We ran PET-OMat-S (machine-learned potential) on ZrCo6Ge3Si3 (space group P-6m2) and found that its average volume per atom is 12.7 Å³ per atom.

We ran PBEsol on SnGe3Te4 (space group C2/m) (-1.2% uniaxial strain along [100]) and found that its average volume per atom is 26.9 Å³ per atom.

We ran PBEsol on Y3AlN4 (space group R-3m) and found that its average volume per atom is 12.8 Å³ per atom.

We ran rev-vdW-DF2 on W4Se5Te3 (space group Pm) and found that its average volume per atom is 22.6 Å³ per atom.

When Nb2Ta2Si3Ge (space group Pm) (-0.75% isotropic strain within the (001) plane) is calculated with PET-OMat-S (machine-learned potential), the average volume per atom is 16.3 Å³ per atom.

When CaHg2Sb2 (space group I4/mmm) (at 2 GPa) is calculated with PBEsol (remark: doubtful), the average volume per atom is 26.2 Å³ per atom.

When NbTaCN (space group Pm) is calculated with PBEsol, the average volume per atom is 11.0 Å³ per atom.

When half-Heusler PtYSb is calculated with r2SCAN+SOC, the average volume per atom is 23.7 Å³ per atom. Experiment gives PtYSb (F-43m) a volume of 23.05 Å³/atom (diffraction).

When Na2TaNbO6 (space group P4/mmm) (+2.4% uniaxial strain along [110]) is calculated with LDA, the average volume per atom is 12.1 Å³ per atom.

When BiSe (space group P63mc) is calculated with vdW-DF-C09, the average volume per atom is 31.0 Å³ per atom. As measured, BiSe (Fm-3m) has a volume of 26.87 Å³/atom (diffraction).

When VWS4 (space group P-3m1) (-2% isotropic strain within the (0001) plane) is calculated with PBE+D3(BJ), the average volume per atom is 16.4 Å³ per atom.

We ran PBEsol on ordered Sn0.75Si0.25 (space group P3m1) and found that its average volume per atom is 32.3 Å³ per atom.